Computed values

triclinic P$_2$H$_4$Cl$_2$ (P$\bar{1}$) | r2SCAN+D4 | mean atomic volume 16 Å3/atom
cubic Ca$_2$HgSi (Fm$\bar{3}$m) | r2SCAN meta-GGA | mean atomic volume 25 Å3/atom
tetragonal Li$_2$BeP$_2$ (P$\bar{4}$2$_1$m) | r2SCAN meta-GGA | mean atomic volume 14 Å3/atom
rhombohedral CsRuCl$_6$ (R$\bar{3}$) | r2SCAN+rVV10 | mean atomic volume 27 Å3/atom
LaCrSiN (P4/nmm) | r2SCAN meta-GGA | mean atomic volume 17 Å3/atom
thortveitite-type Cd$_2$V$_2$O$_7$ | r2SCAN+U | mean atomic volume 14 Å3/atom [experimental value: Cd2V2O7 (P-1): volume = 12.79 Å³/atom (296 K, diffraction)]
monoclinic MnNbI$_4$ (P2/m) | r2SCAN+U+rVV10 | mean atomic volume 34 Å3/atom
vacancy-ordered double perovskite rubidium hexachloroplatinate(IV) (Fm-3m) | GGA-PBE | mean atomic volume 30 Å3/atom [experimental value: volume = 26.82 Å³/atom (diffraction)]
orthorhombic ThOs$_2$B$_2$ (Fddd) | r2SCAN meta-GGA | mean atomic volume 15 Å3/atom
monoclinic CrRuCl$_6$ (P2/c) | r2SCAN+U | mean atomic volume 24 Å3/atom
tetragonal Li$_2$BaSiTe$_4$ (I$\bar{4}$2m) | GGA-PBE | mean atomic volume 32 Å3/atom
skutterudite CoSb$_3$ | GGA-PBE | mean atomic volume 24 Å3/atom [experimental value: volume = 23.05 Å³/atom (diffraction)]
rhombohedral AlV(BO$_3$)$_2$ (R$\bar{3}$) | r2SCAN+U | mean atomic volume 8 Å3/atom
orthorhombic CeNb$_3$O$_9$ (Ima2) | r2SCAN meta-GGA | mean atomic volume 14 Å3/atom
Cs2Ag2F9 (C2/m) | r2SCAN meta-GGA | mean atomic volume 23 Å3/atom
monoclinic LiAgGeO$_3$ (P2$_1$) | GGA-PBE | mean atomic volume 13 Å3/atom